[vdW-DF2] wurtzite GaN [P63mc]: theoretical Eg (direct) = 1.29 eV; vs expt.: band gap = 3.4 eV (2H)
[LAK] Bi2CdS4 [C2/m]: formation energy = -0.54 eV/atom
[LAK] calcite-type gallium orthoborate: V/N = 8.8 A^3/atom; vs expt.: volume = 8.53 Å³/atom (100 K, diffraction)
[r2SCAN] ErAu2 [I4/mmm]: V/N = 20.2 A^3/atom; vs expt.: volume = 19.94 Å³/atom (diffraction)